RPBE run on Nb2W3C2N3 (P-6m2), -2% biaxial strain in the (0001) plane finished: density of states within about 0.2 eV of the Fermi level = 0.294 states/eV per atom
DFT-PBE run on CrN2Ta (Imm2) finished: density = 11.21 g/cm³, mean distance to the nearest neighbour = 2.121 Å, lattice constant a = 2.887 Å, lattice constant b = 5.492 Å, lattice constant c = 4.874 Å, mean distance from the Cr site to its 6 nearest neighbours = 2.144 Å
rigid-ion Morse (force field) run on Fe2O3 (iron(III) oxide) (R-3c), -1% uniaxial strain along [0001] finished: energy relative to the unstrained cell = 0.754 meV/atom, uniaxial stress, positive in tension = -2.541 GPa
DFT-PBE run on CdCuF4 (P4/mmm) (remark: not the ground state) finished: largest spin moment on one atom = 0.881 μB
DFT-PBE run on In3GaP4 (P-43m), -2% uniaxial strain along [110] finished: lowest optical phonon at the zone centre (negative if imaginary) = 65.09 cm⁻¹
GFN1-xTB (tight binding) run on 6H-silicon carbide, -2.4% biaxial strain in the (11-20) plane finished: hole mass (harmonic mean over directions) = 0.865 m_e [experiment: SiC (6H, P63mc): hole mass = 1 m_e (p-type, Hall measurements)]
rev-vdW-DF2 run on MoSSe3W (P3m1), +4.5% shear strain between [1-100] and [11-20] (remark: doubtful) finished: mean electron mass = 0.55 electron masses
DFT-PBEsol run on N2OZr2 (I4/mmm), at 1.5 GPa (remark: without LO-TO splitting) finished: top optical phonon = 770 cm⁻¹
DFT (LDA) run on AlB2As3 (P-6m2), at 2 GPa finished: volume = 17 Å³ per atom
DFT-PBEsol run on Ge7N16Si5 (P1) (remark: doubtful: it includes the strain energy of another functional's geometry) finished: energy of formation = -0.6 eV per atom
DFT-PBEsol run on LiAlH4 (lithium aluminium hydride) (P-43m) finished: volume = 11 Å³ per atom [experiment: LiAlH4 (P21/c): volume = 11.47 Å³/atom (diffraction)]
DFT-PBEsol run on CuTi2W2 (Cm), +1% uniaxial strain along [010] finished: density of states within about 0.2 eV of the Fermi level = 1.017 states/eV per atom, energy relative to the unstrained cell = 0.467 meV/atom, uniaxial stress, positive in tension = 1.188 GPa